First-principles data

With HSE06 hybrid DFT, we obtain for Ba2TlTaO6 (Fm-3m) a V/N of 14.9 A^3/atom. With r2SCAN meta-GGA, we obtain for Al5C3N (P63mc) (+0.5% uniaxial strain along [11-20]) a V/N of 11.3 A^3/atom. Experimentally, unstrained Al5C3N (P63mc) has a volume of 11.22 Å³/atom (diffraction). With r2SCAN meta-GGA, we obtain for ordered CuGaTe0.5S1.5 (C2) a formation enthalpy of -0.59 eV/atom. With DD-PBE0, we obtain for Cs4TeHI (I4mm) a calculated band gap of 3.79 eV. Calculations on BaTlSe6I (P-6m2) with OFR2 (remark: doubtful) yield a N(E) within ~0.2 eV of EF of 0.278 states/eV per atom. Calculations on BeCu2Cl4 (I-42m) with r2SCAN meta-GGA yield an electron effective mass of 0.38 m_e. With DFT (PBEsol), we obtain for RbAgBr2 (R-3m) a formation enthalpy of -1.07 eV/atom. With r2SCAN meta-GGA, we obtain for CaPbSe2 (R-3m) a formation enthalpy of -1.48 eV/atom. Calculations on Ca2MgVO4 (Cmmm) with DFT (PBEsol) (remark: not the ground state) yield a bulk modulus B of 139 GPa. Calculations on TaGa2Al3 (P-4m2) with DFT (PBEsol) (remark: without LO-TO splitting) yield a maximum zone-center phonon frequency (no LO-TO splitting) of 325 cm⁻¹. Calculations on Zn7Sn3 (C2/m) with r2SCAN meta-GGA (remark: doubtful: it relaxed to a cell whose proportions differ from the given one's by over 8%) yield a N(E) within ~0.2 eV of EF of 0.299 states/eV per atom. Calculations on TaO (P4/nmm) (+1.2% uniaxial strain along [001]) with PET-MAD-S 1.6 (machine-learned potential) yield a V/N of 11.4 A^3/atom. As measured, unstrained TaO (Fm-3m) has a volume of 10.50 Å³/atom (diffraction). With DFT-LDA, we obtain for Zr2VN3 (Immm) a N(E) within ~0.2 eV of EF of 0.556 states/eV per atom, a spin polarization ratio near the Fermi energy of 30.53 % and a highest spin moment of any atom of 1.251 μ_B. Calculations on ordered In0.8Al0.2P0.8As0.2 (I-4m2) with GFN1-xTB (tight binding) yield a shear modulus (VRH average) of 23.22 GPa, an E_VRH of 62.36 GPa, a stiffness matrix element C11 of 103.3 GPa, a stiffness matrix element C12 of 40.51 GPa, a stiffness matrix element C13 of 55.60 GPa and a stiffness matrix element C33 of 84.55 GPa. Calculations on Ag2Au (I4/mmm) (+3% equibiaxial strain in (001)) with MACE-MPA-0 (machine-learned potential) yield a strain energy per atom of 5.667 meV atom⁻¹ and an average in-plane normal stress (+ tensile, − compressive) of 1.433 GPa. With r2SCAN meta-GGA, we obtain for MgHg2SSe2 (Cmc21) a theoretical density of 6.282 g/cc, an average nearest-neighbor distance of 2.536 Å, an a-axis lattice constant of 12.76 Å, a unit cell dimension b of 7.344 Å, a c-axis length of 6.945 Å and a mean bond length between the Mg site and its 4 nearest neighbours of 2.515 Å. Calculations on NbPtNi4 (F-43m) with r2SCAN meta-GGA yield a N(E) within ~0.2 eV of EF of 0.722 states/eV per atom. With DFT (PBEsol), we obtain for MgSnSe2 (P-3m1) (at the lattice parameters of MgGeSe2) an average nearest-neighbor distance of 2.725 Å and a mean bond length between the Sn site and its 6 nearest neighbours of 2.907 Å. With PBEsol+D3, we obtain for AsOF (P-1) (external pressure of 4 GPa) a V/N of 12.8 A^3/atom. With r2SCAN+rVV10, we obtain for Ni3In (P63/mmc) (-0.8% [1-100] uniaxial strain) a V/N of 12.5 A^3/atom. With r2SCAN meta-GGA, we obtain for ZnCd5Te6 (P31m) a V/N of 34.1 A^3/atom. With DFT (PBEsol), we obtain for Sc2PdCu2 (I4/mmm) a V/N of 15.7 A^3/atom. Calculations on Ba2ScHfO6 (Fm-3m) with DFT-LDA yield a bulk modulus B of 155 GPa. With PET-OMAD-S (machine-learned potential), we obtain for Hg3Zn5S5Se3 (P3m1) (-2.4% biaxial strain in the (0001) plane) a strain energy per atom of 8.933 meV atom⁻¹ and an average in-plane normal stress (+ tensile, − compressive) of -2.716 GPa.